MgNiO2 (Pmmm), uniaxial [001] strain of -4.5%; AM05; net spin moment 0.0 μ_B/atom
SrCa2In3Bi6 (C2/m); HSE06; mean density of states in a window of roughly ±0.4 eV centred on E_F 0.393 states/eV per atom; excess enthalpy over a mechanical mixture of P4/mmm SrInBi2 and P4/mmm CaInBi2 0.487 meV atom⁻¹
NbIrCo (P6_3/mmc), external pressure of 12 GPa; HSE06; theoretical energy band gap 0.0 eV
β-cristobalite SiO2 (I-42d); GW (G0W0@PBEsol); theoretical energy band gap 8.9 eV [experimental value: SiO2 (phase not stated): band gap 9.0 eV (300 K)]
Ba2ZrGeO6 (P4/mmm); vdW-DF3-opt2; theoretical energy band gap 1.8 eV
HfNbIn (I4mm); HSE06; mean density of states in a window of roughly ±0.2 eV centred on E_F 0.783 states/eV per atom; mean carrier speed at the Fermi energy 2.731 10⁵ m/s
Ba4Zr3PbO12 (Im-3m); rMGGAC; m_e* 0.41 mₑ
SbS2 (C2/m), ε_biax = +1% in the (001) plane, all other strains zero; r²SCAN+D3(BJ); mean nearest-neighbour distance 2.318 Å; first-shell S bond distance (max.) 2.733 Å
CsCl-type CoHf; PBEsol (remark: not the ground state); formation enthalpy -0.4 eV per atom [experimental value: formation enthalpy -85.6 kJ/mol (298 K, direct synthesis calorimetry)]
AgBO2 (C2/c); HSE06+D3; theoretical energy band gap 3.3 eV
MgThBr6 (C2/m); r²SCAN+D3(BJ) (remark: without LO-TO splitting); highest phonon wavenumber at q = 0 (without LO–TO splitting) 251 cm⁻¹
SbInO3 (Pnma); r2SCAN; mean high-frequency relative permittivity 5.415; orientationally averaged refractive index in the long-wavelength limit 2.327
Cs2TiBr5I (I4mm); r2SCAN; unit-cell parameter a 7.811 Å; c-axis length 10.89 Å; ρ 4.199 g/cm³; mean nearest-neighbour distance 2.852 Å; minimum distance from Cs to its nearest neighbors 3.882 Å; first-shell Cs bond distance (max.) 3.909 Å
YAu2Si2 (I4/mmm); PBEsol; mean density of states in a window of roughly ±0.2 eV centred on E_F 0.241 states/eV per atom
CaB2SiO6 (R-3); PBEsol; static dielectric constant 9
In3As2 (P-3m1); SOGGA11 (remark: without LO-TO splitting); highest phonon wavenumber at q = 0 (without LO–TO splitting) 158 cm⁻¹
K2SnTaO6 (Fm-3m); HSE06; theoretical energy band gap 0.0 eV
CaNiSi3 (I4mm); r2SCAN; mean density of states in a window of roughly ±0.2 eV centred on E_F 0.276 states/eV per atom; direction-averaged Drude plasma frequency 4.875 eV; bare in-plane plasma frequency ω_p,ab 5.292 eV; c-axis unscreened plasma energy 3.909 eV; ⟨ρλ⟩ (orientational average) 15.73 10⁻¹⁶ Ω m²; in-plane ρλ product 14.09 10⁻¹⁶ Ω m²
HfPtS4 (P-3m1), ε_biax = +2% in the (0001) plane, all other strains zero; LDA; lowest ω_opt(Γ) (< 0 if imaginary) 28.77 cm⁻¹
MgSe (R3m), uniaxial [1-100] strain of +2%; revTPSS; strain energy E_s 1.448 meV atom⁻¹; σ (uniaxial, tension positive) 0.891 GPa
CuCdZnO3 (P-3m1); SevenNet-l3i5 (machine-learned potential) (remark: without LO-TO splitting); highest phonon wavenumber at q = 0 (without LO–TO splitting) 442 cm⁻¹
CaYIr4 (F-43m); WC; average volume per atom 18 Å³ per atom
Mg4ZnS2Se3 (Imm2), -1.5% biaxial strain in the (001) plane; LDA; theoretical energy band gap 2.2 eV
Ba4H4ICl3 (I4mm); PBEsol; elastic-constant Debye temperature T_D 211.7 K